First-principles data

## Cs(NH3)NH2 (Pnma), C on N's site, site 4c at 0.49 0.25 0.74
r²SCAN with HSE06 band edges results
number of unpaired spins in charge state 0: 1
number of unpaired spins in charge state -1: 0.00

## TaMnSi (tantalum manganese silicide) (P$\bar{6}$2m), (10$\bar{1}$0) slab, Ta termination above Si
r²SCAN results
shift of the outer Ta atoms toward the vacuum, relative to the slab midplane: -0.19 Å

## Ga4SnO7 (Pmn21), Ga on Sn's site
r²SCAN with HSE06 band edges results
number of unpaired spins in charge state +1: 0.00
number of unpaired spins in charge state 0: 1
number of unpaired spins in charge state -1: 0.00

## Sb$_{2}$AsS$_{2}$ (10$\bar{1}$) surface (C2/m), S termination above Sb and As, from the bulk band edges
HSE results
ionisation energy: 5.13 eV

## UO$_{2}$(IO$_{3}$)$_{2}$ (011) surface (P2$_{1}$/c), I termination above O
r²SCAN results
shift of the outer I atoms toward the vacuum, relative to the slab midplane: 0.37 Å

## CoBO$_{3}$ (R$\bar{3}$c), $\mathrm{N_{O}}$ center, in equilibrium with the phases into which the crystal would decompose
r²SCAN with HSE06 band edges results
defect formation energy ΔH$_{D}$,q (q = +1, E$_{F}$ = E$_{V}$): 2.66 eV
defect formation energy ΔH$_{D}$,q (q = 0, E$_{F}$ = E$_{V}$): 3.74 eV
defect formation energy ΔH$_{D}$,q (q = -1, E$_{F}$ = E$_{V}$): 6.51 eV

## Hf$_{2}$ZrPt$_{4}$Sb$_{4}$ (hafnium zirconium platinum antimonide) (I$\bar{4}$2m), $\mathrm{Sn_{Sb}}$ center, site 4e at 0 0 0.27, in the growth that favours it most
r²SCAN with HSE06 band edges results
defect formation energy with E$_{F}$ halfway between the VBM and CBM: 0.18 eV

## Be2Sn2As3P (C2), (001) surface, ending in Sn over As
r²SCAN results
E$_{vac}$ − E$_{F}$: 4.85 eV

## monoclinic ZrO$_{2}$, $\mathrm{F_{i}}$ center
HSE results
remark: F_i(+1) can rearrange into a lower defect; F_i can rearrange into a lower defect
net spin magnetic moment m$_{s}$ at defect charge +1: 2 Bohr magnetons

## orthorhombic MnFeP (001) surface (Pnma), Mn termination above P
r²SCAN results
E$_{surf}$: 1.75 J m-2

## fibrous red P, $\mathrm{Ge_{P}}$ center, site 2i at 0.29 0.37 0.33, in the growth that favours it most
r²SCAN+rVV10 with HSE06 band edges results
defect formation energy with E$_{F}$ halfway between the VBM and CBM: 0.79 eV

## 4H-SiC, $\mathrm{P_{Si}}$-$\mathrm{S_{C}}$ pair
HSE results
E$_{b}$ (Fermi level at the valence band maximum, energy cost of separating the pair): -1.39 eV
E$_{b}$ (Fermi level in the middle of the gap, energy cost of separating the pair): -0.98 eV
E$_{b}$ (Fermi level at the conduction band minimum, energy cost of separating the pair): 1.22 eV
E$_{b}$ (neutral defects, energy cost of separating the pair): 1.22 eV

## AgCu$_{2}$SbS$_{4}$ (I$\bar{4}$2m), $\mathrm{V_{Cu}}$ center
HSE results
(0/−) CTL above the VBM: 0.02 eV
(0/−) CTL below the CBM: 0.69 eV

## Nb2PtSe2S4 (C2/m)
r²SCAN+rVV10 results
computed monolayer band gap: 0.00 eV

## thiospinel CoRh$_{2}$S$_{4}$ (311) surface (Fd$\bar{3}$m), Rh termination above 3 S, from the bulk band edges
r²SCAN results
ionisation energy: 5.34 eV

## sulvanite Cu$_{3}$NbTe$_{4}$ (P$\bar{4}$3m), $\mathrm{V_{Cu}}$ center, in the growth that favours it most
r²SCAN+rVV10 with HSE06 band edges results
defect formation energy ΔH$_{D}$,q (q = 0, E$_{F}$ = E$_{V}$): 1.19 eV
defect formation energy ΔH$_{D}$,q (q = -1, E$_{F}$ = E$_{V}$): 1.27 eV

## Cs$_{5}$Nb$_{2}$S$_{4}$Cl$_{9}$ (Immm), $\mathrm{V_{Cl}}$ center, site 8l at 0 0.25 0.13
r²SCAN+rVV10 with HSE06 band edges results
number of unpaired spins in charge state +1: 0.00
number of unpaired spins in charge state 0: 1
number of unpaired spins in charge state -1: 0.00

## rock-salt CaS (Fm$\bar{3}$m), $\mathrm{Li_{Ca}}$ center
r²SCAN with HSE06 band edges results
remark: further charges may be stable
(0/−) CTL above the VBM: 0.47 eV
(0/−) CTL below the CBM: 2.95 eV

## Y3CuGeSe7 (P63), Ge on Y's site
r²SCAN with HSE06 band edges results
remark: further charges may be stable
(0/−) CTL above the VBM: 0.37 eV
(0/−) CTL below the CBM: 1.69 eV

## La$_{2}$Zn$_{6}$Ge$_{3}$ (lanthanum zinc germanide) (P$\bar{6}$2m), (11$\bar{2}$1) slab, Zn termination above Ge and, on the other side, 4 Zn termination above Zn
r²SCAN results
averaged surface energy E$_{surf}$: 0.98 J m-2
directionally averaged mean tensile surface stress f: 0.9 N/m

## Ba$_{2}$SrSnSe$_{4}$ (barium strontium tin selenide) (P2/m), (10$\bar{1}$) slab, Se termination above BaSr, from the bulk band edges
r²SCAN+rVV10 results
electron affinity (EA): 1.87 eV

## YP5 (P21/m), (10-1) surface, ending in 2 P over YP2, from the bulk band edges
r²SCAN results
electron affinity (EA): 5.30 eV

## La0.75Y0.25ScO3 (Pnma), random alloy
r²SCAN results
enthalpy of mixing: 8.6 meV per atom
interaction parameter of mixing Ω$_{mix}$: 0.229 eV per shared site
density ρ: 5.57 g/cm^3
relative excess volume V^E/V$_{Vegard}$: 0.2 %

## Bi$_{12}$NiO$_{20}$ (bismuth nickel oxide) (I23)
r²SCAN results
N(E$_{F}$) including spin-orbit coupling: 0.06 per eV per atom

## Sr$_{2}$FeUO$_{6}$ (strontium iron uranium oxide) (P2$_{1}$/c), (001) slab, half a layer of Sr$_{2}$O$_{2}$ termination above 2 O, from the bulk band edges
r²SCAN+U results
ionisation energy: 2.54 eV

## Ba$_{2}$Hf$_{3}$O$_{8}$ (barium hafnium oxide) (C2/m), $\mathrm{Nb_{Hf}}$ center, site 4h at 0 0.26 0.5
r²SCAN with HSE06 band edges results
number of unpaired spins in charge state +1: 0.00
number of unpaired spins in charge state 0: 1
number of unpaired spins in charge state -1: 2
number of unpaired spins in charge state -2: 3

## Hf$_{3}$Cu$_{4}$Si$_{2}$ (hafnium copper silicide) (P$\bar{6}$2m), Ga in dilute solid solution
r²SCAN results
remark: it replaces Si
enthalpy of solution at saturation: -0.04 eV
ΔV: 2.3 Å³ per solute atom

## intermetallic Ta$_{6}$Mo$_{5}$Mn (011) surface (Immm), Mn termination above Ta
r²SCAN results
E$_{vac}$ − E$_{F}$: 3.88 eV

## NiPtF$_{6}$ (nickel platinum fluoride) (R$\bar{3}$)
r²SCAN+U results
atomic volume: 12.0 Å³/atom
experiment: volume 12.00 Å³/atom (diffraction)

## U2PtC2 (I4/mmm), (101) surface, ending in U over C
r²SCAN results
μ$_{loc}$ (topmost U atoms): 1.85 Bohr magnetons

## pyrite-type SiP2 (Pa-3)
r²SCAN results
atomic volume: 15.6 Å³/atom
experiment: volume 15.28 Å³/atom (diffraction)

## HfZrO$_{4}$ (hafnium zirconium oxide) (Pc), $\mathrm{Mg_{Hf}}$-$\mathrm{W_{Hf}}$ pair, an ordered alloy
PBE0 results
remark: the host may rearrange around Mg_Hf–W_Hf(+2)
(2+/+) CTL above the VBM: 1.13 eV